{"formula": "aluminum indium nitride AlIn2N3", "sg": "Cc", "xc": "PET-OMat-S (machine-learned potential)", "volume [Å³/atom]": 14}
{"formula": "MoSSe", "sg": "P63mc", "xc": "LDA", "theoretical band gap [eV]": 0.6, "measured": "MoSSe (P3m1): optical gap 1.68 eV (film, 1 layer, photoluminescence)"}
{"formula": "tantalum tungsten molybdenum selenide TaWMo2Se8", "sg": "P-6m2", "case": "-1% biaxial strain in the (11-20) plane", "xc": "PBE+D3(BJ)", "density of states within about 0.4 eV of the Fermi level [states/eV per atom]": 0.204, "energy relative to the unstrained cell [meV/atom]": 1.786, "mean in-plane stress, positive in tension [GPa]": -1.325}
{"formula": "Si5C4Ge", "sg": "I-4", "case": "+1% biaxial strain in the (001) plane, other dimensions held", "xc": "PBE", "theoretical band gap [eV]": 0.9}
{"formula": "Fe-Co-Ni compound Fe5CoNi4", "sg": "C2/m", "case": "+6.75% shear strain between [010] and [001]", "xc": "PBE", "mean distance to the nearest neighbour [Å]": 2.450, "shortest distance from Co to its first shell of neighbours [Å]": 2.461, "longest distance from Co to its first shell of neighbours [Å]": 2.635}
{"formula": "24R-silicon carbide", "xc": "PBE", "theoretical smallest direct gap [eV]": 2.833, "measured": "SiC (3C, F-43m): smallest direct gap 6.0 eV (298 K)"}
{"formula": "Au-Cu-Sn compound AuCuSn2", "sg": "R3", "case": "+1% biaxial strain in the (0001) plane", "xc": "RPBE", "density of states within about 0.4 eV of the Fermi level [states/eV per atom]": 0.398, "energy relative to the unstrained cell [meV/atom]": 1.715, "mean in-plane stress, positive in tension [GPa]": 1.049}
{"formula": "Co-Cu compound Co3Cu2", "sg": "P-3m1", "case": "+2.4% uniaxial strain along [0001]", "xc": "PBEsol", "density of states within about 0.2 eV of the Fermi level [states/eV per atom]": 0.708, "spin polarisation near the Fermi level [%]": -51.81, "largest spin moment on one atom [μB]": 1.569, "energy relative to the unstrained cell [meV/atom]": 5.503, "uniaxial stress, positive in tension [GPa]": 7.036}
{"formula": "lithium platinum carbide Li2PtC2", "sg": "P-3m1", "case": "+0.5% uniaxial strain along [11-20]", "xc": "r2SCAN", "volume [Å³/atom]": 13}
{"formula": "As4BGaIn2", "sg": "I-4", "case": "-1% biaxial strain in the (100) plane", "xc": "PBEsol", "electron effective mass [m_e]": 0.04}
{"formula": "antiperovskite Fe3NPd", "xc": "PBEsol", "density of states within about 0.2 eV of the Fermi level [states/eV per atom]": 0.895, "spin polarisation near the Fermi level [%]": -56.32, "shear modulus (Hill average) [GPa]": 97.94, "Young's modulus (Hill average) [GPa]": 255.2, "elastic constant C11 [GPa]": 367.3, "elastic constant C12 [GPa]": 140.0}
{"formula": "IrCoAl2", "sg": "P4/mmm", "case": "-2% uniaxial strain along [110]", "xc": "PBEsol", "mean transverse strain [%]": 0.518}
{"formula": "magnesium zinc oxide MgZn3O4", "sg": "Cm", "case": "+1.8% shear strain between [010] and [100]", "xc": "r2SCAN", "energy relative to the unstrained cell [meV/atom]": 0.482, "shear stress [GPa]": 0.755}
{"formula": "spinel cadmium indate", "sg": "Fd-3m", "case": "+1.5% biaxial strain in the (110) plane", "xc": "RPBE", "theoretical smallest direct gap [eV]": 1.006}
{"formula": "AsCs3I9Sb", "sg": "P3m1", "xc": "PBE+D3(BJ)", "volume [Å³/atom]": 43}
{"formula": "Mn-Fe-Co compound MnFeCo", "sg": "I4mm", "case": "+1% uniaxial strain along [100]", "xc": "PBE", "density of states within about 0.2 eV of the Fermi level [states/eV per atom]": 1.152, "mean Fermi velocity [10⁵ m/s]": 2.779, "spin polarisation near the Fermi level [%]": 37.03, "largest spin moment on one atom [μB]": 2.370}